DFT results

Crystal	Symmetry	System	Theory	Remark	Result	lab value
W4S3Se5	Pm	-0.8% isotropic strain within the (001) plane	r2SCAN+D3(BJ)	-	hole conductivity effective mass (directional harmonic mean) 0.785 mₑ; E_strained − E_unstrained 2.194 meV/atom; average of the two in-plane principal stresses (tension taken as positive) -2.192 GPa	-
Ba2SnO2Te2	P21/m	-	DFT-r2SCAN	-	onset energy of strong light absorption (abs. coeff. 10/μm) 2.754 eV; reflectance R at λ = 589 nm 18.91 %; optical constant n at 589 nm 2.536; k (589 nm) 0.075; optical constant n at 193 nm 1.581; k (193 nm) 1.514	-
Ta3Nb3W4Mo4	Amm2	ordering with Amm2 symmetry, 67% of pairs unlike	PBEsol+DMFT	-	maximum dynamically screened moment of a d shell in the paramagnetic state 0.065 μ_B; largest instantaneous d-electron local moment 1.744 μ_B; quasiparticle mass enhancement factor m*/mb 1.046	-
Ni3Ag6In2	C2/m	-	DFT-PBEsol	-	formation energy per atom 0.07 eV per atom	-
CHP5O3	Cc	-	DFT (LDA)	-	average electron effective mass 0.78 mₑ	-
RbLiGeF6	P312	-	DFT-r2SCAN	-	calculated VBM–CBM gap 7.19 eV	-
Pd9SnPb2	P-3m1	-	r2SCAN+rVV10	doubtful: it includes the strain energy of another functional's geometry	formation energy per atom -0.41 eV per atom	-
L12 Pd3Sn	Pm-3m	-1% isotropic strain within the (001) plane	vdW-DF-C09	-	E_strained − E_unstrained 2.160 meV/atom; average of the two in-plane principal stresses (tension taken as positive) -2.147 GPa	-
PbSiGe2	Pmm2	-	DFT-PBEsol	-	bulk modulus K 55 GPa	-
rutile tungsten dioxide	P42/mnm	at a pressure of 1.5 GPa	SCAN	-	DOS within ~0.2 eV of EF 0.277 states/eV per atom	-
Bi3S3O2	I4/mmm	at a pressure of 3 GPa	HSE06+D3	-	a 3.884 Å; c lattice constant 41.62 Å; calculated density 7.988 g/cm^3; mean distance to the closest neighbouring atom 2.375 Å; minimum first-shell distance around O 2.313 Å; largest O–ligand distance in the first coordination shell 2.314 Å	Bi3S3O2 (I4/mmm) at ambient pressure: a = 3.967, c = 41.285 Å (diffraction)
D1a WNi4	-	-	DFT-r2SCAN	-	atomic volume 11.4 Å³/atom	volume 11.67 Å³/atom (diffraction)